LDA run on InAl2N2As (space group I-4m2) finished: density of electronic states g(E) within roughly 0.2 eV on either side of the Fermi level = 0.170 states/eV per atom
SevenNet-l3i5 (machine-learned potential) run on CrCoTe2 (space group P-3m1, trigonal) finished: K_0 = 83 GPa
rVV10 run on MoCrSe6 (space group Pm) finished: length of lattice vector a = 6.009 Å, b lattice parameter = 7.176 Å, c = 6.179 Å, calculated density = 4.433 g/cm³, mean distance to the closest neighbouring atom = 2.248 Å, β (conventional cell) = 119.1 deg
GFN1-xTB (tight binding) run on Ga4P2AsSb (space group R3m, rhombohedral) finished: Hill-averaged shear modulus G_H = 23.90 GPa, VRH Young's modulus = 63.53 GPa, C11 = 94.23 GPa, C12 = 54.48 GPa, C13 = 34.78 GPa, C33 = 120.5 GPa
revPBE run on ordered PbS0.5Se0.5 (space group Pmm2, orthorhombic) finished: lowest ω_opt(Γ) (< 0 if imaginary) = -32.55 1/cm
r2SCAN run on Hf2TiMoC4 (space group C2/m, monoclinic), -0.5% [010] uniaxial strain finished: average volume per atom = 11.2 A^3/atom
SevenNet-l3i5 (machine-learned potential) run on Sr2ZrSnO6 (space group I4/m, tetragonal) finished: lowest ω_opt(Γ) (< 0 if imaginary) = -91.63 1/cm
PBEsol run on cubic perovskite PZO finished: average volume per atom = 14.2 A^3/atom [measured: PbZrO3 (Pbam): volume 14.27 Å³/atom (100 K, diffraction)]
MACE-MPA-0 (machine-learned potential) run on Ga3AlAs2Sb2 (space group R3m) finished: average volume per atom = 26.8 A^3/atom
PBEsol run on K3SbTe4 (space group I-43m) (remark: doubtful: the gap is so narrow that the bands may be inverted) finished: electron effective mass = 0.38 mₑ
PBE+rVV10L run on NaNbSeS (space group P-6m2, hexagonal), -2.25% uniaxial deformation along [0001], cell otherwise fixed finished: calculated band gap = 0.62 eV
HSE06@PBE run on ordered AlSe0.5S0.5 (space group P-6m2, hexagonal) finished: calculated minimum direct band gap = 3.083 eV
HSE06 run on CuPt-ordered In0.5Ga0.5As (space group R3m, rhombohedral), (0001)-plane biaxial strain: +1% finished: calculated minimum direct band gap = 0.202 eV [measured: In0.5Ga0.5As (alloy, F-43m): band gap 0.72 eV (polycrystal, 300 K, direct, n = 5e16 to 2.5e18 cm-3, photoconductivity)]
MACE-MPA-0 (machine-learned potential) run on Mg3GeZn2O6 (space group P1, triclinic) (remark: without LO-TO splitting) finished: highest-frequency Γ mode without LO–TO splitting = 569 1/cm
r2SCAN run on L12 TaIr3, (001)-plane biaxial strain: +2.25% finished: calculated density = 20.59 g/cm³, mean distance to the closest neighbouring atom = 2.767 Å, minimum first-shell distance around Ir = 2.767 Å, maximum first-shell Ir–neighbour separation r_max = 2.823 Å, perpendicular strain ε_⊥ along the (001) normal = -1.845 % [measured: unstrained TaIr3 (Pm-3m): density 20.6 g/cm³ (approximate)]
LDA run on Ge2SiN4 (space group Cc) finished: calculated band gap = 2.67 eV